- sodium metaborate (space group P21/c): r²SCAN mean atomic volume 11.0 A^3/atom; vs measured: NaBO2 (R-3c): volume = 11.08 Å³/atom (diffraction)
- NaPtH3 (space group Pm-3m): r²SCAN bulk resistivity at room temperature 1.3 uOhm cm
- HfZrSeS5 (space group Pm): r²SCAN+rVV10 magnetic moment 0.00 μ_B/atom
- Ba(N3)Cl (space group P21/m): r²SCAN+rVV10 frequency of the lowest-lying optical mode 64 cm⁻¹, highest zone-centre vibrational frequency including the LO shift 2210 cm⁻¹, total hyperbolic bandwidth 171 cm⁻¹, wavenumber of the lowest infrared-active vibration 120 cm⁻¹
- LiCuZrI6 (space group P3): r²SCAN+D4, averaged at 300 K mean hole effective mass mh* 1.34 mₑ
- Li2Co3O6 (space group C2/m): r²SCAN+U theoretical minimum vertical gap between the valence and conduction bands 1.66 eV
- ZrTc (space group Pm-3m): phonons alone in PBEsol, at 300 K electronic mean free path ℓ at T = 300 K 9.2 nm
- CoAlCrS4 (space group P3m1): r²SCAN+rVV10 magnetic moment 0.00 μ_B/atom
- Ac2GeI2 (space group R-3m): HSE theoretical VBM–CBM gap 0.87 eV
- BN9 (space group R3): r²SCAN+D4 ρ 1.39 g/cm3, signed distance to the hull of all other phases (positive above) 725 meV/atom
- Tl2ThSn2Te5 (space group C2/m): r²SCAN+rVV10 mean atomic volume 34.9 A^3/atom
- NiPdBe2 (space group P4/mmm): phonons alone in r²SCAN, at 300 K electron mean free path λ at 300 K (r2SCAN) 18.6 nm